BFeRe (space group #62) was studied in DFT-PBE, where its G-modulus equals 159.6 GPa and its Young's modulus equals 416 GPa.
BaKNbO4 (space group #12) was studied in a fit to the RPA's screening (on r2SCAN's bands), where its screening wavenumber equals 1.34 Å⁻¹.
CsCu2Se4V (space group #28) was studied in DFT-r2SCAN, where its calculated VBM–CBM gap equals 0.96 eV.
Ag3AlLiMg (space group #139) was studied in DFT-r2SCAN, where its G-modulus equals 32 GPa and its Young's modulus equals 85 GPa.
Rb2BaNi2O5 (space group Cmcm) was studied in r2SCAN+U, where its density ρ equals 4.65 g/cm3.
NiBeSi (space group Pnma) (no spin) was studied in DFT-r2SCAN, where its density ρ equals 5.24 g/cm3, its cohesive energy equals 4.66 eV atom⁻¹ and its DOS at E_F equals 0.137 per eV per atom.
Within DFT-r2SCAN, K3NiO3 (space group P21/m) is found to have a formation energy of -1.31 eV atom⁻¹.
Within DFT-r2SCAN, B2HfIr2 (space group #9) is found to have a volume of 12.0 Å³/atom.
Within DFT-PBE, O3PbV (space group #99) is found to have a density ρ of 7.02 g/cm3, an energy relative to competing phases of 85 meV per atom and a cohesive energy of 5.42 eV atom⁻¹.
Within DFT-r2SCAN, ZrPtSi (space group P63mc) is found to have a net magnetic moment μ of 0.00 μB per atom.
Within DFT-PBEsol, FrRbHfF6 (space group Cm) is found to have a volume of 24.6 Å³/atom.
CrLi2O4V (space group #166) was studied in r2SCAN+U (remark: the magnetic order is undecided), where its net magnetic moment μ equals 0.00 μB per atom.
BIN2Sr2 (space group #187) was studied in r2SCAN+rVV10, where its DOS effective mass m_d* for holes equals 11.97 m_e, its VB1–VB2 splitting at the VBM equals 0.49 eV and its closest approach in energy of the top valence band to the next lower band around the VBM equals 0.24 eV.
Mo2O3 (space group R-3c) (double counting: following, kelvin: 600) was studied in PBEsol+DMFT at 600 K, where its magnetic-ion contribution to the states at the poorer edge of the DMFT gap (0 if there is no gap or a wide band sets it) equals 0.0 %.
potassium scandium tungstate (space group #15) was studied in DFT-r2SCAN, where its density ρ equals 6.49 g/cm3 and its cohesive energy equals 6.33 eV atom⁻¹.
BiCsF7Lu (space group #63) was studied in DFT-HSE06, where its high-frequency dielectric constant ε_∞ equals 2.34, its lowest Γ-point optical vibrational wavenumber equals 34 cm-1 and its highest zone-centre vibrational frequency including the LO shift equals 515 cm-1.
V2Co3RhGa2 (space group P42/mcm) was studied in DFT-PBE, where its formation energy equals -0.34 eV atom⁻¹.
β-ferrous sulfate was studied in r2SCAN+U+rVV10, where its largest site-resolved magnetic moment equals 3.44 μB, its magnetization equals 0.00 T and its energy advantage of parallel spin alignment over the best alternative arrangement equals -4 meV per magnetic atom. Measurements on FeSO4 (CrVO4 type, Cmcm) find an ordered moment of 4.1 μB (for Fe).
Within r2SCAN+rVV10, SiTe4Zn2 (space group #121) is found to have a volume of 29.8 Å³/atom.
Li2AgBi (space group Cmcm) was studied in DFT-r2SCAN, where its formation energy equals -0.37 eV atom⁻¹.
Ba2BiH2Na (space group #62) was studied in DFT-r2SCAN, where its net magnetic moment μ equals 0.00 μB per atom.
Within DFT-r2SCAN, MgO6OsPb2 (space group #87) (remark: the magnetic order is undecided) is found to have a largest site-resolved magnetic moment of 0.84 μB, a magnetization of 0.00 T, a magnitude of the spin polarisation of the Fermi-level density of states of 0.0 % and an energy advantage of parallel spin alignment over the best alternative arrangement of -3 meV per magnetic atom.
TlSe-type thallium indium disulfide was studied in DFT-HSE06, where its calculated direct band gap equals 1.49 eV. When TlInS2 (monoclinic layered, C2/c) is measured, the smallest direct gap is 2.28 eV (300 K, optical measurements).
Within DFT-HSE06, BrFK (space group #139) is found to have a calculated direct band gap of 3.37 eV.